Formula; Space group; Case; Theory; Remark; Result; experiment
Fe2P2Y; #139; -; PBEsol+DMFT; -; calculated band gap 0.00 eV; -
CaLaNi; Cmcm; -; hybrid DFT (HSE06); -; formation energy -0.21 eV atom⁻¹; -
CuFe2Pd4Pt; #65; -; hybrid DFT (HSE06); -; mean atomic volume 14.2 Å3/atom; -
YLuRu4Ge2Si2; Amm2; -; hybrid DFT (HSE06); -; mean atomic volume 16.8 Å3/atom; -
ScHfRuPt; F-43m; -; MACE-MPA-0 (machine-learned potential); -; formation energy -0.91 eV atom⁻¹; -
HfZrS2Se2; C2/m; -; DFT (PBEsol); doubtful: it includes the strain energy of another functional's geometry; formation energy -1.51 eV atom⁻¹; -
ordered ZnS0.5Se0.5; #186; -; DFT (r2SCAN); without LO-TO splitting; top zone-centre optical mode 334 cm^-1; -
AlIn2N3; #164; -; DFT (PBEsol); without LO-TO splitting; top zone-centre optical mode 604 cm^-1; -
C6GeSi5; #156; on the lattice of SnSi5C6; GW (G0W0 from r2SCAN); -; calculated direct band gap 4.181 eV; -
Sr3FeCu2O6; C2/m; on the lattice of Ca3FeCu2O6; HSE12s; doubtful; calculated band gap 0.99 eV; -
AlGa2In3P6; #25; -; DFT (r2SCAN); without LO-TO splitting; top zone-centre optical mode 436 cm^-1; -
LiNbO3; #99; -; TPSSh; -; calculated band gap 2.96 eV; LiNbO3 (R3c): band gap = 4.0 eV (approximate)
CdTe3Zn2; #156; at 1.5 GPa; GW (G0W0 from HSE06); -; calculated direct band gap 2.259 eV; -
O6Ru2Sr; #162; -; DFT-LDA; -; mean atomic volume 13.0 Å3/atom; -
Ba3CaO9Ru2; #164; -; DFT (PBEsol); -; mean atomic volume 13.5 Å3/atom; Ba3CaO9Ru2 (P63/mmc): volume = 14.64 Å³/atom (diffraction)
PtTa; #51; +2% uniaxial strain along [001]; DFT (PBEsol); -; lowest optical-branch frequency at the BZ center (negative for an imaginary mode) 65.64 cm^-1; -
H3ISi; #31; at 1.5 GPa; HSE06+D3; -; "longest H bond length in the first coordination shell 1.476 angstrom; volumetric strain -20.32 %"; -
Al2GaIn3N6; #156; +2.4% biaxial strain in the (0001) plane; hybrid DFT (HSE06); -; calculated band gap 1.67 eV; -
YCu2In; Fm-3m; on the lattice of HfCu2In; DFT (r2SCAN); -; "average distance from each atom to its closest neighbor 2.749 angstrom; average Y-site bond length (8 nearest neighbors) 2.749 angstrom"; -
AgPd; I41/amd; -; DFT (PBEsol); -; mean atomic volume 15.5 Å3/atom; -
rhombohedral InSe; -; +2.4% biaxial strain in the (0001) plane; PET-OMat-S+D3(BJ) (machine-learned potential); -; "E_strain 7.781 meV atom⁻¹; average in-plane stress (σxx + σyy)/2 (tensile > 0) 1.711 GPa"; -
MoTaW2; #71; -; DFT (PBEsol); -; electronic density of states near the Fermi level (within about 0.4 eV) 0.434 states/eV per atom; -
Zr3S4Te2; P3m1; -3% biaxial strain in the (0001) plane, other dimensions held; HSE06+D3(BJ); -; "electronic density of states near the Fermi level (within about 0.2 eV) 0.212 states/eV per atom; E_strain 20.37 meV atom⁻¹; average in-plane stress (σxx + σyy)/2 (tensile > 0) -4.589 GPa"; -
BaLi2O4Ti; #121; -; PBEsol+U; -; electron band mass 1.16 mₑ; -